Computed values

crystal, space group, system, theory, remark, result, lab value
Fe3Ni12Rh, No. 123, -, r²SCAN, -, modulus of elasticity in shear 100 GPa; Young's modulus E 260 GPa, -
ZrNiBi, F-43m, "(100) surface, no spin", r2SCAN+rVV10, -, WF 4.02 eV, -
Sc2RuZn3, R-3m, (11-23) surface, r2SCAN+rVV10, -, WF 3.91 eV, -
ordered Sb2Te1.5Se1.5, No. 26, -, r2SCAN+rVV10, -, volumetric mass density 5.83 g/cm3; decomposition energy (negative if stable) 32 meV atom⁻¹; crystal binding energy relative to isolated atoms 2.87 eV/atom, -
Ti4NiAg, P4/mmm, no spin, r²SCAN, -, enthalpy of formation -0.16 eV/atom, -
Sr12Al14O33 (S12A7), No. 1, -, r²SCAN, -, modulus of elasticity in shear 49 GPa; Young's modulus E 125 GPa, -
(201)-oriented V2FeGe surface, No. 131, -, r²SCAN, -, γ_surf 2.25 J/m2, -
ThNBr (thorium nitride bromide), No. 129, -, HSE06, -, calculated electronic band gap 3.62 eV, -
CaFe2O4-type BaGd2O4, -, -, "r2SCAN (on a learned potential's structures, which DFT didn't relax again where its forces were small, with any size correction from that potential's own relaxations)", -, diffusion barrier of interstitial copper along the most favourable path 1.059 eV, -
Ba3AlAs3, No. 64, -, r²SCAN, -, calculated electronic band gap 0.96 eV, -
Cu6Au, R-3m, -, RPBE, -, RPBE ΔE_ads(*H) -0.09 eV; *OH adsorption energy ΔE from RPBE 0.06 eV; RPBE-calculated ΔE_ads(H) − ΔE_ads(OH) -0.14 eV, -
CsSnSe3, No. 2, -, HSE06, -, calculated direct gap Eg^dir 2.20 eV; calculated band gap with SOC 2.06 eV, -
La3Sc, No. 221, -, r2SCAN+rVV10, -, magnetic moment per atom 0.00 μB per atom, -
(210)-oriented Ca3SnTe4 surface, No. 123, -, r2SCAN+rVV10, -, γ_surf 0.56 J/m2, -
BiNiO3 (bismuth nickel oxide), No. 2, -, r2SCAN+U, -, magnetic moment per atom 0.00 μB per atom, -
CdAl4Sb4S, R3m, (0001) surface, r2SCAN+rVV10, may be polar, γ_surf 0.90 J/m2, -
MgCdSn2P4, No. 82, carriers: holes, "HSE06 with spin-orbit coupling where it matters, at 300 K", -, density of states effective mass of holes calculated with the HSE06 hybrid functional 0.68 m0, -
Pd9GaSn2, No. 107, -, r²SCAN, -, calculated electronic band gap 0.00 eV, -
ZnIn2GeN4, No. 121, -, HSE06, -, enthalpy of formation -0.05 eV/atom, -
Rb3As, P63/mmc, (10-10) surface, r2SCAN+rVV10, may be polar, γ_surf 0.39 J/m2, -
SiTeS, No. 14, -, r2SCAN+rVV10, -, modulus of elasticity in shear 7 GPa; Young's modulus E 18 GPa, -
SrNdCuS3, No. 62, -, r²SCAN, -, splitting between the lowest and next conduction bands at the conduction band minimum 0.49 eV; smallest energy separation to the next band among states near the valence band maximum 0.00 eV; lowest hole effective mass in any crystal direction 0.85 m0; mh* along the heaviest direction 2.88 m0; abs(Ev↑ − Ev↓) 0.00 eV; VB1–VB2 splitting at the VBM 0.03 eV, -
NiPt2Te2, No. 15, -, r2SCAN+rVV10, -, enthalpy of formation -0.17 eV/atom, -
Cs2UO4 (caesium uranate), No. 139, -, r²SCAN, -, volumetric mass density 6.49 g/cm3; decomposition energy (negative if stable) -98 meV atom⁻¹; crystal binding energy relative to isolated atoms 5.44 eV/atom, "density = 6.59 g/cm³ (ceramic, 298 K, theoretical density from X-ray lattice parameters, spark plasma sintered sample, powder XRD)"
ZnIn4P4S, No. 160, -, r2SCAN+rVV10, -, volumetric mass density 4.63 g/cm3; decomposition energy (negative if stable) 38 meV atom⁻¹; crystal binding energy relative to isolated atoms 3.39 eV/atom, -
Cu2ZnSiTe2Se2, No. 5, neutral Cu vacancy, r²SCAN, -, M_tot(with vacancy) − M_tot(pristine) 0.00 Bohr magnetons, -
Pd4GaSi, No. 26, -, r²SCAN, -, enthalpy of formation -0.67 eV/atom, -
SnS (stannous sulfide), No. 62, -, vdW-DF-cx, -, calculated electronic band gap 0.65 eV, "band gap = 1.16 eV (orthorhombic (GeS-type, Pnma), single crystal, 20 K, x-polarised optical absorption)"
SrSi7As10, No. 1, -, DD-RSH-CAM with spin-orbit coupling, -, calculated electronic band gap 1.22 eV, -
ZrMnSi, No. 62, -, r²SCAN, -, volume 16.2 Å³ per atom, -
Ta5GaSn2, I4/mcm, (001) surface, r²SCAN, -, WF 3.94 eV, -
(10-17)-oriented BaCu4As2 surface, No. 166, -, r²SCAN, -, WF 3.70 eV, -